formula & symmetry & method & magnetization M [μ_B/atom] & measured \\
\hline
Ba$_2$CaTaO$_6$ & C2/m, No. 12 & r²SCAN & 0.10 & - \\
Sr$_6$AlSb$_2$ & P-62m, No. 189 & r2SCAN+rVV10 & 0.11 & - \\
C$_{16}$H$_{18}$N$_4$Na$_2$O$_{12}$V$_2$ & P-1, No. 2 & r2SCAN+rVV10 & 0.00 & - \\
YAm$_3$Ti$_4$O$_{12}$ & P1, No. 1 & r2SCAN+U & 0.30 & - \\
K2MnU3O12 & R-3m & r2SCAN+U & 0.00 & - \\
EuMgSi & Pnma & r²SCAN & 2.33 & saturation moment per atom 2.3 μB (powder, 3 K, vibrating sample magnetometry) \\
CrPa(PO$_4$)$_2$ & C2/m, No. 12 & r2SCAN+U & 0.42 & - \\
La$_{21}$V$_8$C$_{12}$Bi$_7$ & Fm-3m, No. 225 & r²SCAN & 0.00 & - \\